First-principles data

crystal	symmetry	system	method	remark	result	lab value
BiCoO3	R3c	-1% biaxial strain in the (0001) plane	DFT (PBEsol)	-	strain energy per atom 2.498 meV per atom; ⟨σ∥⟩ (tension positive) -3.397 GPa	-
HfZr2GeO8	I-4	+1% biaxial strain in the (001) plane	MACE-MPA-0 (machine-learned potential)	-	strain energy per atom 3.144 meV per atom; ⟨σ∥⟩ (tension positive) 4.438 GPa	-
CdHgTe2	P3m1	uniaxial strain ∥ [11-20]: -1%	PET-OMAD-S (machine-learned potential)	-	atomic volume 34 Å3/atom	-
layered LiCoO2	R-3m	-	optB88-vdW	without LO-TO splitting	highest-frequency Γ mode without LO–TO splitting 575 cm^-1	highest zone-centre phonon 594 cm⁻¹ (powder, Raman mapping)
MgSnO2	P4mm	-	PBE+D3(BJ)	-	lattice parameter a 3.868 Å; lattice parameter c 4.596 Å; D_calc 4.225 g/cm^3; average nearest-neighbor distance 2.058 Å; minimum first-shell distance around Sn 2.218 Å; longest center-to-vertex distance in the Sn coordination polyhedron 2.218 Å	-
EuCaBi	I4/mmm	-	DFT (PBEsol)	-	net spin moment 2.5 Bohr magnetons per atom	-
Cu2MgSiO4	P-3m1	-	DFT (PBEsol)	doubtful: it includes the strain energy of another functional's geometry	enthalpy of formation -1.4 eV atom⁻¹	-
Mg5Cd3S8	P222	-	PET-MAD-S 1.6 (machine-learned potential)	-	frequency of the lowest Γ-point optical mode (negative values denote imaginary frequencies) 56.78 cm^-1	-
SnCdO2	Pm	P = 1.5 GPa	HSE06 hybrid DFT	-	theoretical Eg 0.6 eV	-
Li3BiS3	R3c	using the Li3BiSe3 cell parameters	DFT (PBEsol)	-	frequency of the lowest Γ-point optical mode (negative values denote imaginary frequencies) 50.34 cm^-1; mean electronic dielectric constant ε∞ 5.558	-
GaAlPSb	R3m	-	DFT (PBE)	-	incompressibility 61 GPa	-
TiSnTe4	P-3m1	-	DFT (PBEsol)	doubtful: it includes the strain energy of another functional's geometry	enthalpy of formation -0.3 eV atom⁻¹	-